DFT results

AlBP2O8 [C2] by r²SCAN => computed band gap 6.88 eV
Hg2Pd3NbSe6 [P-3m1] by r²SCAN => computed band gap 0.00 eV
B3Se2S3I4 [P2/m] by HSE06 => computed band gap 1.25 eV
tetragonal YbCu₂Si₂ [I4/mmm] by r²SCAN => computed band gap 0.00 eV; vs lab value: band gap 0 eV (a metal, no gap)
LuWN3 [Pna21] by HSE06 => computed band gap 2.28 eV
Tl2Ag3InTe4 [Pmn21] by HSE06 => computed band gap 0.93 eV
Ba2Mn3As4 [Imm2] by HSE06 => computed band gap 0.32 eV
rhombohedral CaMg₄SnSb₂ [R3̄m] by vdW-DF-cx => computed band gap 0.46 eV
monoclinic Cs₃(OH)₃·2H₂O [Pm] by HSE06 => computed band gap 5.69 eV
cubic WF₃ [Pm3̄m] by HSE06 => computed band gap 3.39 eV
trigonal TlBiTe₂ [P3̄m1] by r²SCAN+rVV10 => computed band gap 0.50 eV
orthorhombic RbPaN₂ [Imma], NSP calculation by r²SCAN => computed band gap 0.40 eV
orthorhombic Ge₂Te₃ [Fdd2] by HSE06 => computed band gap 1.71 eV
cubic Li₂HgSn [F4̄3m] by HSE06 => computed band gap 0.00 eV
orthorhombic Cs₂O [Pnma] by HSE06 => computed band gap 2.58 eV; vs lab value: Cs2O (R-3m): band gap 2.0 eV
monoclinic NaAg(NO₂)₂ [C2/m] by HSE06 => computed band gap 2.98 eV
monoclinic SrB₂P₂O₉ [C2] by HSE06 => computed band gap 7.46 eV
rhombohedral Cu₆Zn₃As₄S₁₂ [R3] by HSE06 => computed band gap 1.79 eV
hexagonal BaCuSb [P6₃/mmc] by GGA-PBE => computed band gap 0.00 eV
orthorhombic Li₃TaO₄ [Pmn2₁] by an optimally tuned hybrid with spin-orbit coupling => computed band gap 8.35 eV; vs lab value: Li3TaO4 (alloy, Fm-3m): band gap 4.65 eV
tetragonal BaSmPt [P4/nmm] by r²SCAN (remark: 4f levels left out) => computed band gap 0.00 eV
chalcopyrite CdSnAs₂ by r²SCAN+rVV10 => computed band gap 0.00 eV; vs lab value: band gap 0.26 eV
hexagonal Al₃BC₃ [P6₃/mmc] by GGA-PBE => computed band gap 1.76 eV
2H-AuAlO₂ [P6₃/mmc] by DD-r²SCANH with spin-orbit coupling => computed band gap 1.82 eV